Simulation summary

| crystal | symmetry | system | lab value | functional | result |
|---|---|---|---|---|---|
| orthorhombic ReScV | Imma | - | - | r2SCAN | formation energy -0.22 eV per atom |
| trigonal Ge$_{2}$LiLuO$_{6}$ | P312 | - | - | HSE06 | calculated band gap 6.20 eV |
| tetragonal F$_{6}$LiSb | P4$_{2}$/m | - | - | PBE | calculated band gap 4.97 eV |
| trigonal Cr$_{2}$O$_{6}$Y | P$\bar{3}$1m | - | - | r2SCAN | density 4.74 g/cm³; energy above competing phases 89 meV/atom; cohesive energy 5.66 eV/atom; states at Fermi level 0.28 per eV per atom |
| tetragonal Mg$_{2}$Mn$_{2}$OP$_{2}$ | I4/mmm | - | - | r2SCAN+rVV10 | formation energy -1.20 eV per atom |
| tetragonal Co$_{2}$CsSe$_{2}$ | I4/mmm | - | - | r2SCAN | density 5.81 g/cm³; energy above competing phases 68 meV/atom; cohesive energy 3.65 eV/atom |
| KC2N3 | Imm2 | - | - | r2SCAN | formation energy -0.09 eV per atom |
| tetragonal Cl$_{4}$F$_{7}$Rb$_{7}$V$_{2}$ | I4/mmm | - | - | r2SCAN+U | net magnetic moment 0.00 μB per atom |
| orthorhombic NbO$_{6}$Tl$_{2}$V | Imm2 | - | - | HSE06 | calculated least direct gap 1.72 eV |
| trigonal AgBiCs$_{2}$I$_{6}$ | P$\bar{3}$m1 | gap: HSE06 | - | the Bethe-Salpeter equation (on r2SCAN's bands) | binding energy of the lowest singlet exciton by the Bethe-Salpeter equation 0.329 eV; height of the first bright exciton above the lowest singlet 0.000 meV; total oscillator strength of the first bright exciton 0.54 per nm³; best-polarised oscillator strength of the first bright exciton 0.8 per nm³; height of the lowest singlet exciton above the lowest triplet 84.9 meV |
| calcite BLuO$_{3}$ | R$\bar{3}$c | - | volume = 11.31 Å³/atom (diffraction) | r2SCAN+rVV10 | volume 11.2 Å³ per atom |
| AgBi3O4Br2 | Amm2 | - | - | r2SCANh | volume 19.4 Å³ per atom |